{"formula": "rhombohedral Cs₂SnCl₃I₃", "sg": "R3m", "xc": "SevenNet-l3i5+D3(BJ) (machine-learned potential)", "lowest optical phonon frequency at Γ (imaginary shown as negative) [cm⁻¹]": 13.09}
{"formula": "tetragonal Ba₂ScTaO₆", "sg": "P4/mmm", "xc": "TPSS", "remark": "doubtful", "hole conductivity effective mass (directional harmonic mean) [m_0]": 1.614}
{"formula": "tetragonal NaBiHf₂O₆", "sg": "P4/mmm", "xc": "WC", "mean atomic volume [Å³/atom]": 13.5}
{"formula": "rhombohedral GaAlO₃", "sg": "R3c", "case": "under uniaxial strain of +1% in the [11̄00] direction", "xc": "GGA-PBEsol", "strain energy [meV/atom]": 0.933, "stress along the uniaxial loading direction (positive for tension) [GPa]": 3.300}
{"formula": "cubic CoAg", "sg": "Pm3̄m", "xc": "LDA", "remark": "doubtful: it includes the strain energy of another functional's geometry", "structural energy difference relative to the Cmmm form [meV/atom]": 33.88}
{"formula": "cubic Laves phase CaAl₂", "xc": "GGA-PBE", "Poisson's ratio (Hill)": 0.202, "longitudinal wave velocity of the polycrystalline aggregate [km/s]": 6.796, "polycrystalline shear wave velocity [km/s]": 4.154, "Debye temperature from elastic constants [K]": 490.9}
{"formula": "tetragonal PbSi₄C₅", "sg": "I4̄m2", "xc": "PET-OMat-S (machine-learned potential)", "elastic constant C44 [GPa]": 162.4}
{"formula": "trigonal Ta₃Mo₃C₄", "sg": "P3m1", "xc": "PET-OMat-S (machine-learned potential)", "mean atomic volume [Å³/atom]": 12.3}
{"formula": "monoclinic GeSi₃C₃Sn", "sg": "Cm", "xc": "r²SCAN", "shortest center-to-vertex distance in the Si coordination polyhedron [angstrom]": 1.885, "maximum first-shell bond length around silicon [angstrom]": 1.966}
{"formula": "TiMn₂ Laves phase", "case": "+2% isotropic strain within the (0001) plane", "xc": "GGA-PBEsol", "lattice parameter a [angstrom]": 4.766, "c-axis lattice parameter [angstrom]": 7.574, "ρ [g cm⁻³]": 7.034, "average nearest-neighbour interatomic distance [angstrom]": 2.449, "shortest center-to-vertex distance in the Ti coordination polyhedron [angstrom]": 2.711, "maximum first-shell bond length around titanium [angstrom]": 2.907, "experiment": "unstrained TiMn2 (C14, P63/mmc): a = 4.825, c = 7.917 Å"}
{"formula": "GaBP2", "sg": "P3m1", "case": "+1.6% biaxial strain in the (0001) plane, other dimensions held", "xc": "GGA-PBEsol", "hole conductivity effective mass (directional harmonic mean) [m_0]": 0.313, "strain energy [meV/atom]": 6.372, "direction-averaged in-plane stress σ_ip (positive for tension) [GPa]": 4.022}
{"formula": "orthorhombic MnSiN₂", "sg": "Pna2₁", "case": "+1.2% isotropic strain within the (001) plane", "xc": "GGA-PBEsol", "mean atomic volume [Å³/atom]": 10.5, "experiment": "unstrained MnSiN2 (Pna21): volume 10.89 Å³/atom (diffraction)"}
{"formula": "hexagonal TaN", "sg": "P6₃/mmc", "xc": "r²SCAN", "mean atomic volume [Å³/atom]": 10.7, "experiment": "volume 9.89 Å³/atom (diffraction)"}
{"formula": "HfBr₂", "case": "2D form", "xc": "GLLB-SC", "computed smallest valence-to-conduction band gap at the same k-point [eV]": 1.585}
{"formula": "orthorhombic W₃VS₈", "sg": "Pmm2", "xc": "PBE+D3(BJ)", "ΔE_f [eV per atom]": -0.97}
{"formula": "Li2GaAlO4", "sg": "C2/m", "xc": "GGA-PBEsol", "isotropic shear modulus μ (Hill approximation) [GPa]": 92.67, "VRH Young's modulus [GPa]": 227.9, "Poisson's ratio (Hill)": 0.230, "longitudinal wave velocity of the polycrystalline aggregate [km/s]": 7.854, "polycrystalline shear wave velocity [km/s]": 4.652}
{"formula": "monoclinic NiVTe₄", "sg": "P2₁/m", "case": "under uniaxial strain of +2.4% in the [010] direction", "xc": "GGA-PBEsol", "maximum first-shell bond length around tellurium [angstrom]": 2.717, "mean transverse normal strain [%]": -0.937}
{"formula": "tetragonal W₂Nb", "sg": "I4/mmm", "case": "constrained to the W₂Mo lattice", "xc": "GGA-PBE", "computed band gap [eV]": 0.00}
{"formula": "Fe2O3", "sg": "R-3c", "case": "+1.5% uniaxial strain along [1-100]", "xc": "rigid-ion Morse (force field)", "strain energy [meV/atom]": 1.845, "stress along the uniaxial loading direction (positive for tension) [GPa]": 4.165}
{"formula": "wurtzite HgTe", "sg": "P6₃mc", "case": "constrained to the CdTe lattice", "xc": "HSE", "computed band gap [eV]": 0.00, "experiment": "unstrained HgTe (F-43m): band gap 0 eV (a semimetal, at an unstated temperature)"}
{"formula": "L12 PtAu3", "sg": "Pm-3m", "case": "-1% uniaxial strain along [111]", "xc": "RPBE", "remark": "doubtful: the k-mesh, or the interpolation on it, may be too coarse", "density of electronic states g(E) within roughly 0.2 eV on either side of the Fermi level [states/eV per atom]": 0.457, "average band velocity magnitude at E_F [10⁵ m/s]": 6.812}
{"formula": "FeSi-type RuSi", "sg": "P2₁3", "xc": "PET-MAD-S 1.6 (machine-learned potential)", "lowest optical phonon frequency at Γ (imaginary shown as negative) [cm⁻¹]": 137.6}
{"formula": "W3MoS6Te2", "sg": "Pm", "xc": "r2SCAN+D3(BJ)", "mean atomic volume [Å³/atom]": 20.0}
{"formula": "trigonal AlVC₂", "sg": "P3m1", "case": "under uniaxial strain of +2% in the [0001] direction", "xc": "GGA-PBEsol", "mean transverse normal strain [%]": -0.426}